Computed values

At the GGA-PBEsol level, Si₅CSn₄ (R3m) (+1% biaxial strain in the (11-20) plane) shows an average volume per atom of 23.6 Å^3/atom.
At the HSE06+D3 level, C₆H₁₆B₂Cl₄N₂ (P-1) shows an average volume per atom of 9.9 Å^3/atom.
According to HSE06, Y₂PdMn₃Al₄ (P-4m2) has an average volume per atom of 19.7 Å^3/atom.
According to PET-OMat-S (machine-learned potential), PbZn₄Se₅ (I-4m2) has an average volume per atom of 26.4 Å^3/atom.
At the GGA-PBEsol level, ordered Mg₀.₂₅Hg₀.₇₅S₀.₅Se₀.₅ (R3m) (+1% biaxial strain in the (0001) plane) shows an average volume per atom of 26.7 Å^3/atom.
At the r²SCAN level, CaCu₂Sn₂ (P4/nmm) shows an average volume per atom of 21.0 Å^3/atom.
According to r²SCAN, Y₂ScCu₉ (R-3m) has an average volume per atom of 15.2 Å^3/atom.
At the PET-MAD-S 1.6 (machine-learned potential) level, Be2SnPbAs4 (I-4) (at 1 GPa) shows an average volume per atom of 22.5 Å^3/atom.
According to r²SCAN+D3(BJ), UN₂O₄Br₄ (P-1) has an average volume per atom of 22.7 Å^3/atom.
According to GGA-PBEsol, Ta₅Mo₃N₈ (Amm2) has an average volume per atom of 10.2 Å^3/atom.
According to PET-MAD-S 1.6 (machine-learned potential), NiAs-type BaO (-1% biaxial strain in the (10-10) plane) has an average volume per atom of 20.4 Å^3/atom.
According to HSEsol, NbAl₅ (R32) has an average volume per atom of 15.9 Å^3/atom.
At the r²SCAN level, CsMg₄PAs₂ (P4/mmm) shows an average volume per atom of 26.3 Å^3/atom.
In experiments on PbS (Fm-3m), the volume is 26.06 Å³/atom (250 K, diffraction). At the mBEEF level, PbS (Pm-3m) shows an average volume per atom of 24.2 Å^3/atom.
According to r²SCAN, Ta₃W₃Ti₂ (Immm) has an average volume per atom of 16.8 Å^3/atom.
As measured, C10H14O4Pt (P-1) has a volume of 9.54 Å³/atom (200 K, diffraction). According to PET-OMAD-S+D3(BJ) (machine-learned potential), C₁₀H₁₄O₄Pt (P-1) has an average volume per atom of 8.8 Å^3/atom.
According to PET-OMat-S (machine-learned potential), ordered Hg₀.₅Cd₀.₅Te₀.₅Se₀.₅ (P4/mmm) has an average volume per atom of 26.6 Å^3/atom.
At the SevenNet-0+D3(BJ) (machine-learned potential) level, ordered Cs₁.₅Rb₀.₅Se (Ibam) shows an average volume per atom of 47.6 Å^3/atom.
Measurements on unstrained AlAs (F-43m) find a volume of 22.67 Å³/atom (diffraction). At the rSCAN level, wurtzite AlAs (-2% uniaxial strain along [0001]) shows an average volume per atom of 22.6 Å^3/atom.
According to r²SCAN+rVV10, Ni₄Ag₅ (I4/mmm) has an average volume per atom of 14.1 Å^3/atom.
According to r²SCAN, Ca₈Te₃SeF₈ (C2/m) has an average volume per atom of 19.1 Å^3/atom.
According to r²SCAN, Ti₃Co₄Cu (R-3m) has an average volume per atom of 12.2 Å^3/atom.
At the HSE06 level, Ni₆Al₅Si (Cmmm) shows an average volume per atom of 11.6 Å^3/atom.
At the GGA-PBEsol level, chalcopyrite MgGeP₂ (at 6 GPa) shows an average volume per atom of 20.4 Å^3/atom.
According to GGA-PBEsol, Mg₂In₃ (R-3m) (-3% biaxial strain in the (11-20) plane) has an average volume per atom of 22.9 Å^3/atom.
At the PET-OMAD-S (machine-learned potential) level, PbSrHf₂O₆ (P4/mmm) (at 6 GPa) shows an average volume per atom of 13.4 Å^3/atom.
According to GGA-PBEsol, Cd₂PbO₄ (Pbam) has an average volume per atom of 13.4 Å^3/atom.
According to PET-OMat-S (machine-learned potential), Hf₈Ru₃Ni (P4/mmm) has an average volume per atom of 18.5 Å^3/atom.
At the r²SCAN level, BaPtCdGa₂ (I-4m2) shows an average volume per atom of 23.1 Å^3/atom.
At the HSE06 level, Sr₂ZrPtO₆ (I4/m) shows an average volume per atom of 13.0 Å^3/atom.
At the HSE06 level, Ga3Al5PAs7 (R3m) (at 3 GPa) shows an average volume per atom of 21.7 Å^3/atom.
Experimentally, RhSn2 (I4/mcm) has a volume of 19.25 Å³/atom (diffraction). According to GGA-PBEsol, RhSn₂ (Pnma) has an average volume per atom of 19.8 Å^3/atom.